Q: What does TASK give for the (010) surface of InAlPAs in Pmm2 (10.2 Å film)?
A: The electron affinity (EA) is 3.8 eV.

Q: What does PBEsol+DMFT give for Ag substituting for Cu in MgMnCu2S4 in I-42m (1 in 8)?
A: The largest long-lived d-shell local moment in the paramagnetic state is 3.236 μ_B and the largest instantaneous d-shell moment m_inst is 3.509 μ_B.

Q: What does DFT (PBEsol) give for Zn3HgS3Te(11-20) in P3m1 (6.0 Å thick film)?
A: The computed minimum direct band gap is 1.730 eV.

Task: estimate the r2SCAN meta-GGA result for Mn3N(11-20) in P-6m2 (3.8 Å thick film) (remark: doubtful).
Answer: avg. NN distance rNN 2.034 Å, film thickness measured between the outermost atomic centers 2.946 Å and min. internuclear distance 1.893 Å

Task: estimate the DFT (PBEsol) result for a neutral Be vacancy in BeInAlSe4 in I-4 (56-atom cell).
Answer: computed largest energy gap near the Fermi level 0.638 eV and computed energy gap between occupied and unoccupied states 0.638 eV

Task: estimate the DFT-LDA result for the (010) surface of KCl2 in C2/m (4.3 Å film).
Answer: computed E_gap 2.9 eV

Q: What does HISS give for CdPb3SeTe3(010) in Amm2 (13.2 Å thick film)?
A: The valence band maximum below the vacuum level is 5.1 eV.

Task: estimate the HISS result for CdAg2SiS3Se in Cm.
Answer: computed largest energy gap near the Fermi level 2.373 eV and computed energy gap between occupied and unoccupied states 2.373 eV

Task: estimate the DFT (PBEsol) result for MoTa2Zr2C5(010) in Imm2 (9.0 Å thick film).
Answer: average DOS within approximately ±0.2 eV of the Fermi level 0.335 states/eV per atom

Task: estimate the DFT (PBEsol) result for a bismuth-on-niobium substitution (Bi(Nb)) in a sheet of NbS2 (niobium disulfide) (1/12 substitution).
Answer: electron work function 5.5 eV

Q: What does HISS give for an yttrium-on-tin substitution (Y(Sn)) in alpha-PbO2-type tin dioxide in Pbcn (1/8 substitution)?
A: The computed largest energy gap near the Fermi level is 3.009 eV, the computed energy gap between occupied and unoccupied states is 0.615 eV, the total magnetic moment per cell is 1 μ_B and the maximum local spin moment is 0.440 μ_B.
Measurements on SnO2 (Pbcn) find a band gap of 3.74 eV (film, optical transmission).

Task: estimate the DFT (PBEsol) result for the (110) surface of Al2SiTe in I-42d (18.9 Å film).
Answer: γ_surf 0.7 J m-2